{"compound": "ZnTeO4", "space_group": "P2/c", "system": "+3.6% biaxial strain in the (010) plane", "method": "r2SCAN", "remark": "without LO-TO splitting", "highest Γ-point phonon frequency [cm-1]": 749}
{"compound": "La2AgIn3", "space_group": "P3m1", "method": "PET-OMAD-S (machine-learned potential)", "incompressibility [GPa]": 56}
{"compound": "AlLaNi", "space_group": "P4/nmm, tetragonal", "method": "HISS", "density of states within about 0.2 eV of the Fermi energy [states/eV per atom]": 0.433}
{"compound": "Cd5MgS3Se3", "space_group": "P3m1, trigonal", "method": "CAM-B3LYP", "mean atomic volume [Å^3/atom]": 26.8}
{"compound": "A15 RhV3", "method": "mBEEF", "remark": "doubtful: the average over energy may be far from the value at the Fermi level itself, and can even change the other way", "density of states within about 0.2 eV of the Fermi energy [states/eV per atom]": 0.639}
{"compound": "TiPtAuLi", "space_group": "I-4m2", "method": "HSE06", "mean atomic volume [Å^3/atom]": 15.0}
{"compound": "BeCd6S7", "space_group": "R3m, rhombohedral", "method": "PET-MAD-S 1.6 (machine-learned potential)", "remark": "without LO-TO splitting", "highest Γ-point phonon frequency [cm-1]": 629}
{"compound": "GeIrMn2", "space_group": "P4/mmm, tetragonal", "method": "HSE06", "speed of sound (shear waves, polycrystal) [km/s]": 2.497, "Debye temperature (elastic) [K]": 339.8}
{"compound": "CdHg3Te4", "space_group": "Amm2", "method": "PBEsol+D3", "lowest zone-center optical phonon frequency (negative if imaginary) [cm-1]": 16.26}
{"compound": "S5Se3TiZr3", "space_group": "P3m1, trigonal", "method": "r²SCAN+rVV10", "theoretical minimum vertical band gap [eV]": 0.257}
{"compound": "BiMnO6Sb", "space_group": "P312, trigonal", "method": "HSE06", "formation energy [eV per atom]": -1.23}
{"compound": "Mo2Se5Te3Ti2", "space_group": "P3m1, trigonal", "method": "r²SCAN+rVV10", "density of states within about 0.4 eV of the Fermi energy [states/eV per atom]": 0.308}
{"compound": "palladium diantimonide", "space_group": "Pnnm, orthorhombic", "method": "HSE06", "mean atomic volume [Å^3/atom]": 23.5, "measured": "PdSb2 (Pa-3): volume = 22.51 Å³/atom (diffraction)"}
{"compound": "MgNiO2", "space_group": "Pmmm, orthorhombic", "system": "-4.5% [001] uniaxial strain, lateral dimensions fixed", "method": "HSE06", "maximum zone-centre vibrational frequency of the computational cell [cm-1]": 647.6, "largest on-site spin moment [Bohr magnetons]": 1.670, "strain energy Es [meV/atom]": 24.89, "uniaxial stress (+ tensile, − compressive) [GPa]": -21.28}
{"compound": "Li5Pd", "space_group": "P-62m, hexagonal", "method": "HISS+SOC", "lowest zone-center optical phonon frequency (negative if imaginary) [cm-1]": 117.0}
{"compound": "BaCa2OSb2Sr", "space_group": "I4mm, tetragonal", "method": "PBEsol", "mean atomic volume [Å^3/atom]": 28.2}